| compound | space group | case | method | calculated band gap [eV] | expt. |
|---|---|---|---|---|---|
| monoclinic AlVTe₂O₈ | P2₁/c, no. 14 | on the r2SCAN+rVV10 structure | evGW0 | 4.92 | band gap 2.9 eV (UV-vis diffuse reflectance) |
| tetragonal Rh₂UO₆ | P4₂/mnm, no. 136 | - | GW (G0W0 from r2SCAN) | 1.41 | - |
| monoclinic Sr₂MgUO₆ | P2₁/c, no. 14 | - | GW (G0W0 from r2SCAN) | 4.30 | - |
| orthorhombic ordered Cd₀.₇₅Zn₀.₂₅O | Pmn2₁, no. 31 | - | GW (G0W0 from HSE06) | 2.08 | Cd0.75Zn0.25O (alloy, Fm-3m): optical gap 2.8 eV |